DFT results

Calculations on BrClS2Sn3 (Cm) (on the lattice of Pb3S2BrCl) with PET-OMat-S (machine-learned potential) (remark: without LO-TO splitting) yield a highest Γ-point phonon frequency of 245 cm⁻¹.
With HSE, we obtain for CuSnZr (P63mc) a DOS near E_F (about ±0.2 eV) of 0.334 states/eV per atom.
Calculations on Mo2TaW5 (I4/mmm) with EAM (force field) yield an atomic volume of 16.1 Å^3/atom.
With HSE, we obtain for Ga5AsSb4 (I-4m2) a calculated E_g^dir of 0.691 eV. As measured, GaAs0.2Sb0.8 (alloy, F-43m) has a band gap of 0.68 eV (polycrystal, 300 K, optical).
With HSE, we obtain for Br2Cl4Fr2NaSc (I4/mmm) a calculated electronic band gap of 5.02 eV.
Calculations on AgCdKS2 (P2/c) with MACE-MPA-0 (machine-learned potential) yield an atomic volume of 28.2 Å^3/atom.
With HSE06+D3, we obtain for AgAuN4Te2 (P-1) an a of 4.052 Å, a length of lattice vector b of 6.487 Å, a unit-cell parameter c of 8.671 Å, a density ρ of 4.548 g/cc, a mean NN distance of 1.848 Å and a min. Te–1NN distance of 2.564 Å.
With MACE-MPA-0 (machine-learned potential), we obtain for AuRuSnZn (F-43m) a lowest optical phonon frequency at Γ (imaginary shown as negative) of 89.76 cm⁻¹.
With LDA, we obtain for W4Si3Ge (C2/m) (on the lattice of Ti4Si3Ge) (remark: doubtful: a control may not isolate what it is meant to, or may not be quite as described) a DOS near E_F (about ±0.2 eV) of 0.736 states/eV per atom.
Calculations on SSc2Sn (R-3m) with r²SCAN yield an atomic volume of 20.9 Å^3/atom.
With PET-MAD-S 1.6 (machine-learned potential), we obtain for LiRu3Si2 (P4/mmm) an atomic volume of 12.4 Å^3/atom.
Calculations on LaNaOSe (P4/nmm) with r²SCAN yield a lowest optical phonon frequency at Γ (imaginary shown as negative) of 54.10 cm⁻¹, a mean high-frequency relative permittivity of 4.870, a direction-averaged n(0) of 2.207 and a birefringence Δn (n_e − n_o) of -0.105.
With GGA-PBEsol, we obtain for VPt (P4/mmm) an a of 2.668 Å, a unit-cell parameter c of 3.861 Å, a density ρ of 14.87 g/cc and a mean NN distance of 2.668 Å. Experimentally, it has a = 2.694, c = 3.88 Å (diffraction).
With LDA, we obtain for Zn2Ga2Sn2BiSb5 (C2) an atomic volume of 29.9 Å^3/atom.
Calculations on CSi3 (C2/m) (+1.5% biaxial strain in the (001) plane) with HSE yield an atomic volume of 15.2 Å^3/atom.
Calculations on AsBeRb (P-6m2) with LDA yield a formation energy per atom of -0.39 eV atom⁻¹.